r²SCAN+rVV10 run on VKTeO6 (P3) finished: total magnetic moment per atom = 0.00 μ_B/atom
HSEsol run on wolframite-type NbGaO4 finished: calculated Eg^dir = 4.94 eV, ρ = 6.08 g/cm^3
an optimally tuned hybrid (PBE-based, with a spin-orbit correction) run on SnCdLi2S4 (Pmn2_1) finished: offset of the lowest direct gap above the band gap, calculated with the optimally tuned hybrid = 0.00 eV
r²SCAN run on KLu(SO4)2 (R-3) finished: incompressibility = 20 GPa
GGA-PBE run on SnScSe2Cl (Pnma), NM calculation finished: cell volume per atom = 28.8 Å³ per atom
HSE run on TaTl2CsS4 (P-42_1c) finished: calculated electronic band gap = 3.18 eV
G0W0@r²SCAN run on Ba3P14 (C2), start: r²SCAN finished: lowest direct r2SCAN+G0W0 bandgap = 2.54 eV, difference between the direct and fundamental band gaps (G0W0 from r2SCAN) = 0.19 eV
r²SCAN+rVV10 fit to orders, mean field run on RePO4F (P-1), transition: Néel finished: molecular-field Néel point (fit to ordered spin states) = 113 K
r²SCAN+rVV10 run on BiTlMg (Cmcm) finished: formation enthalpy = -0.19 eV/atom
r²SCAN run on Na2SeO4 (Fddd) finished: ρ = 3.26 g/cm^3, decomposition energy ΔEd (compound minus competing phases) = -137 meV/atom, cohesive energy of the solid = 3.78 eV/atom; vs observed: density 3.21 g/cm³ (290 K)
r²SCAN+rVV10 run on Sn2Hf5Se12 (C2/m) finished: ρ = 6.19 g/cm^3, decomposition energy ΔEd (compound minus competing phases) = 73 meV/atom, cohesive energy of the solid = 5.08 eV/atom
DD-r²SCANH with spin-orbit coupling run on AgBaTeCl (P4/nmm) finished: calculated electronic band gap = 2.39 eV
GGA-PBE run on YNaRb2F6 (Fm-3m) finished: incompressibility = 33 GPa
r²SCAN+rVV10 run on KNa2BiF6 (Pmn21) finished: total magnetic moment per atom = 0.00 μ_B/atom
r²SCAN run on Sn2Cu4Sr (I4/mcm) finished: total magnetic moment per atom = 0.00 μ_B/atom
GGA-PBE run on SmOBr (P4/nmm) finished: ρ = 5.64 g/cm^3, decomposition energy ΔEd (compound minus competing phases) = -97 meV/atom; vs observed: density 6.616 g/cm³
r²SCAN run on BeKSb (P6_3/mmc) finished: ρ = 3.39 g/cm^3, decomposition energy ΔEd (compound minus competing phases) = 23 meV/atom, cohesive energy of the solid = 2.76 eV/atom
GGA-PBE run on Gd2NCl2F (P-4m2) finished: ρ = 6.36 g/cm^3, cohesive energy of the solid = 5.20 eV/atom
HSE run on AuOBr (P2_1/c) finished: calculated Eg^dir = 1.07 eV
r²SCAN+rVV10 run on Mn2RbAsS (Pnma) finished: ρ = 4.39 g/cm^3, decomposition energy ΔEd (compound minus competing phases) = 124 meV/atom, cohesive energy of the solid = 3.61 eV/atom
r²SCAN run on BiInCsSb (C2/m), temperature: 300, doping: 20 finished: Fermi surface complexity factor at 300 K for an electron concentration of 10²⁰ cm⁻³ = 5.2, n-type power factor anisotropy at 300 K (best-axis peak over worst-axis value at the same doping) = 72.9, p-type Nv*K* at 300 K and a carrier density of 10²⁰ cm⁻³ = 1.3, best-to-worst-axis S²σ ratio at 300 K, at the hole concentration that maximizes the best-axis S²σ = 4.2, two-signed thermoelectric power at T = 300 K = 83 μV/K
r²SCAN run on NaLa2RuO6 (P21/c) finished: cell volume per atom = 13.3 Å³ per atom; vs observed: volume 13.24 Å³/atom (diffraction)
r²SCAN run on Ti2Ba4O7 (C2/m) finished: cell volume per atom = 16.7 Å³ per atom
r²SCAN run on RbSi3As3 (Pmn2_1) finished: cell volume per atom = 26.8 Å³ per atom